Calculated properties

crystal  symmetry  method  result  observed
Mn₂Rb₃Cl₄F₃  Imm2  HSE06  calculated minimum direct energy gap 5.62 eV  -
PtCu₅Zn₄ intermetallic  C2/m  r2SCAN  reflectivity (450 nm) 52 %; reflectivity (550 nm) 64 %; reflectivity (633 nm) 77 %; reflectivity (650 nm) 79 %  -
Nd₃Ba₃NaSi₆O₂₀  Ama2  r2SCAN  2p-projected electron count per O site in the occupied bands 5.1; occupied O 2p band centre relative to the VBM -2.02 eV  -
TlSbO₂  C2/c  r2SCAN+rVV10  Vzz at the O nucleus 6.53 ×10²¹ V/m²; EFG asymmetry parameter η at the O site 0.69; O NQCC (absolute value) 4.04 MHz; highest ν_NQR(O) 1.12 MHz  -
C8H3ClN3OS4  Pna21  r2SCAN+rVV10  average volume per atom 14.0 A^3/atom  -
sodium lanthanum plutonium selenide (Na₂LaPuSe₄)  P2/m  r2SCAN+rVV10  average volume per atom 27.2 A^3/atom  -
Ga2SnCl8  C2/m  r2SCAN+rVV10  electron mass 6° off the [101] direction 1.0 mₑ; me* at 23° from c 1.8 mₑ; me* along b 4.4 mₑ  -
Zr6IrZn5  Cmmm  r2SCAN  heat of formation -0.41 eV per atom  -
CaMgAu intermetallic  I4/mmm  r2SCAN  reflectivity (450 nm) 71 %; reflectivity (550 nm) 78 %; reflectivity (633 nm) 77 %; reflectivity (650 nm) 76 %  -
SrAu₂In₆ intermetallic  P4/mmm  r2SCAN  average volume per atom 25.4 A^3/atom  -
Y(CH₃ON)₂(HCO₂)₃  C2  r2SCAN  average volume per atom 9.9 A^3/atom  volume 9.98 Å³/atom (293 K, diffraction)
manganese gold bromide (Mn₂AuBr₈)  C2/m  r2SCAN+U+rVV10  Vzz at the Mn nucleus 4.73 ×10²¹ V/m²; EFG asymmetry parameter η at the Mn site 0.37; Mn NQCC (absolute value) 37.8 MHz; highest ν_NQR(Mn) 11.0 MHz  -
NbZrGe₂Sb₂  P4mm  r2SCAN  DOS at the Fermi level (SOC included) 0.28 per eV per atom  -
lithium zinc bromide (Li₆ZnBr₈)  Fm3̄m  r2SCAN + SOC  valence-band spin splitting Δv 0.00 meV; coefficient α of the SOC-induced valence-band spin splitting 0.00 eV Å; spin splitting of the conduction band 0.00 meV; spin-splitting coefficient α for conduction electrons 0.00 eV Å  -
CoBiSbO₆  P4₂nm  r2SCAN+U  6s-projected local density of states at the Fermi level per eV per bismuth atom 0.001; 6p-projected local density of states at the Fermi level per eV per bismuth atom 0.001; 3d-projected local density of states at the Fermi level per eV per cobalt atom 0.15; 5s-projected local density of states at the Fermi level per eV per antimony atom 0.001; 5p-projected local density of states at the Fermi level per eV per antimony atom 0.001; 2p-projected local density of states at the Fermi level per eV per oxygen atom 0.011  -
ZrCu₂Se₂S  C2/m  r2SCAN shifted to the HSE06 gap  calculated onset–gap separation (E_onset − E_gap) 0.43 eV; threshold energy for direct absorption of 10 per micrometer 2.12 eV; direct optical absorption coefficient α at λ = 589 nm 9.3 per μm; η_max of an ideal 0.5 μm thick solar cell (direct transitions only) 21.3 %  -